{"compound": "BiIn2F", "space_group": "#129", "method": "r2SCAN+rVV10", "density of states within about 0.2 eV of the Fermi level [states/eV per atom]": 0.256}
{"compound": "PtRh2", "space_group": "#155", "method": "vdW-DF", "energy of formation [eV/atom]": 0.0}
{"compound": "wurtzite InP", "space_group": "P63mc", "system": "-2% biaxial strain in the (11-20) plane", "method": "DFT-PBEsol", "hole mass (harmonic mean over directions) [m_e]": 0.161, "energy relative to the unstrained cell [meV/atom]": 8.246, "mean in-plane stress, positive in tension [GPa]": -2.503, "observed": "InP (P63mc): hole mass 0.81 m_e (nanostructure, along c, magneto-photoluminescence up to 29 T)"}
{"compound": "WSnS5", "space_group": "#107", "method": "DFT-PBE", "lowest optical phonon at the zone centre (negative if imaginary) [cm⁻¹]": -30.82}
{"compound": "ZnHgSSe", "space_group": "#160", "method": "Stillinger-Weber (force field)", "elastic constant C44 [GPa]": 25.21, "Poisson's ratio (Hill average)": 0.334, "longitudinal speed of sound in a polycrystal [km/s]": 3.942, "transverse speed of sound in a polycrystal [km/s]": 1.967, "elastic Debye temperature [K]": 228.5}
{"compound": "AlSc2", "space_group": "#194", "method": "PET-MAD-S 1.6 (machine-learned potential)", "energy of formation [eV/atom]": -0.4}
{"compound": "ScAl3O6", "space_group": "R3", "method": "DFT-PBE", "bulk modulus [GPa]": 206}
{"compound": "Ta2WCN2", "space_group": "Amm2", "system": "+2.4% biaxial strain in the (100) plane", "method": "DFT-r2SCAN", "density of states within about 0.2 eV of the Fermi level [states/eV per atom]": 0.049}
{"compound": "Rb2PtCl4 (rubidium tetrachloroplatinate(II))", "space_group": "#123", "method": "PET-OMAD-S (machine-learned potential)", "lowest optical phonon at the zone centre (negative if imaginary) [cm⁻¹]": 62.83}
{"compound": "In2O (indium(I) oxide)", "space_group": "#224", "method": "DFT-r2SCAN", "volume [Å³/atom]": 21}
{"compound": "Pd2CoTi3Ge3", "space_group": "#38", "method": "SevenNet-0 (machine-learned potential)", "energy of formation [eV/atom]": -0.7}
{"compound": "WSSe", "space_group": "#164", "system": "-1.5% uniaxial deformation along [11-20]", "method": "GFN1-xTB (tight binding)", "energy relative to the unstrained cell [meV/atom]": 2.483, "uniaxial stress, positive in tension [GPa]": -3.017}
{"compound": "ZnMgO2", "space_group": "#141", "method": "MACE-MPA-0 (machine-learned potential)", "volume [Å³/atom]": 10}
{"compound": "AlInN2", "space_group": "#156", "method": "r2SCAN+D4", "remark": "without LO-TO splitting", "top optical phonon [cm-1]": 731}
{"compound": "MnRbSb", "space_group": "#129", "system": "+1.5% (001) biaxial strain", "method": "DFT-PBEsol", "remark": "doubtful", "mean electron mass [m_e]": 1.49}
{"compound": "Co16Y3NdB4", "space_group": "#191", "method": "DFT-PBE", "volume [Å³/atom]": 12}